Calculated properties

Crystal & Symmetry & System & Theory & Remark & Result & experiment \\
\hline
tetragonal In1 Pd12 Y3 & P4/mmm & - & DFT-r2SCAN & - & density of states within about 0.4 eV of the Fermi level 0.555 states/eV per atom & - \\
monoclinic I1 O1 Sc1 & C2/m & - & DFT (LDA) & - & calculated band gap 1.83 eV & - \\
Ba2Ta15O32 & R-3 & - & DFT-r2SCAN & - & volume 12.8 Å³ per atom & volume 12.61 Å³/atom (diffraction) \\
monoclinic C1 Se5 Y6 & C2/m & neutral point defect V_Se (site 2 of 3), 36-atom simulation cell, with respect to the elemental phases & DFT-PBEsol & - & formation energy 4.10 eV & - \\
orthorhombic ordered Cs0.5Rb1.5CaH4 & Amm2 & - & revM06 & - & calculated band gap 5.75 eV & - \\
TiV2Se6 & C2/m & sheet, 1 layer & rVV10 & - & cleavage energy 0.42 J/m² & - \\
cubic Zr3N4 & - & point defect Mn_Zr, 1 of 12 replaced & PBEsol+SOC & doubtful: the moment doesn't fit the electron count, so bands are partly filled on this k-mesh & net spin moment of the cell 3.554 μB; largest spin moment on one atom 3.313 μB; largest orbital moment on one atom, in size 0.022 μB & - \\
GaAl5Sb6 & Pmm2 & neutral Al-on-Ga antisite, 48-atom cell, from the pure elements & DFT-PBEsol & - & formation energy -0.02 eV & - \\